DFT results

[HSE] WN (space group Pm-3m), -1% biaxial strain in the (001) plane: theoretical band gap = 0.00 eV
[HISS] rhombohedral RbYIn2Br6 (space group No. 146), on the lattice of RbYIn2Cl6: theoretical band gap = 3.44 eV
[GGA-PBEsol] TiN, +2.4% biaxial strain in the (111) plane: volume = 9.6 Å³/atom [measured: unstrained TiN (Fm-3m): volume = 9.49 Å³/atom (diffraction)]
[HSE] hexagonal PbTe (space group No. 194), +0.8% uniaxial strain along [11-20]: theoretical smallest direct gap = 0.480 eV, energy relative to the unstrained cell = 0.257 meV/atom, uniaxial stress, positive in tension = 0.299 GPa [measured: unstrained PbTe (rocksalt, Fm-3m): smallest direct gap = 0.32 eV (300 K, direct)]
[DD-RSH-CAM] POBr (space group P4/nmm): theoretical smallest direct gap = 2.210 eV
[r²SCAN] LaSc2AlN4 (space group R3m): formation energy = -1.59 eV/atom
[HSE] Pt2CuLi (space group Pmmm), on the lattice of Pt2CuZn: theoretical band gap = 0.00 eV
[GGA-PBEsol] tetragonal AgY2AsTe2 (space group No. 119): hole mass (harmonic mean over directions) = 0.599 m_e, shear modulus (Hill average) = 4.16 GPa, Young's modulus (Hill average) = 12.11 GPa, elastic constant C11 = 57.67 GPa, elastic constant C12 = 39.78 GPa
[r²SCAN] tetragonal TaRhNi2 (space group No. 139): mean Fermi velocity = 2.200 10⁵ m/s
[vdW-DF3-opt1] tetragonal TiZrSn2As2 (space group No. 99), on the lattice of TiZrSn2Sb2: density of states within about 0.2 eV of the Fermi level = 0.563 states/eV per atom
[optPBE-vdW] BaPdP2 (space group Cmcm): density of states within about 0.2 eV of the Fermi level = 0.373 states/eV per atom
[MACE-MPA-0 (machine-learned potential)] monoclinic CsNaNb2O6 (space group No. 6) (remark: without LO-TO splitting): highest zone-center phonon = 829 cm-1
[r²SCAN0+SOC] tetragonal HfTiSi2O8 (space group No. 119), on the lattice of HfSnSi2O8: theoretical band gap = 5.16 eV
[rev-vdW-DF2] trigonal ZrWS3Se (space group No. 156): volume = 20.4 Å³/atom
[r²SCAN] NbW (space group Cmm2): resistivity at 300 K = 8.3 μΩ cm
[r²SCAN] monoclinic GeS2 (space group No. 4): highest zone-centre vibration of the computed cell = 430.1 cm⁻¹
[r²SCAN] tetragonal Sc3CoAu2 (space group No. 123): volume = 18.1 Å³/atom
[rMS-RPBEl] tetragonal Ta2Ti5 (space group No. 139): density of states within about 0.2 eV of the Fermi level = 1.961 states/eV per atom
[HSE12s] orthorhombic Mn2FeSn3 (space group No. 65): magnetic moment = 1.78 μB/atom
[r²SCAN] NiSn (space group P213) (remark: without LO-TO splitting): highest zone-center phonon = 192 cm-1
[HSE] Al3AsTe2 (space group C2/m): theoretical band gap = 0.00 eV
[HISS] tetragonal Mg2AgGaSe4 (space group No. 121), +3.38% shear strain between [100] and [001]: theoretical band gap = 2.87 eV
[HSE] ZrGeO4 (space group I41/a), -0.8% biaxial strain in the (100) plane: lattice constant c = 10.47 Å, density = 6.127 g/cm³, mean distance to the nearest neighbour = 1.827 Å, shortest distance from O to its first shell of neighbours = 1.764 Å, longest distance from O to its first shell of neighbours = 1.766 Å, strain normal to the (100) plane = 0.621 % [measured: unstrained ZrGeO4 (I41/a): a = 4.866, c = 10.55 Å (X-ray diffraction)]
[HSE] Ag4SnSb (space group P4/mmm) (remark: doubtful): density of states within about 0.2 eV of the Fermi level = 0.351 states/eV per atom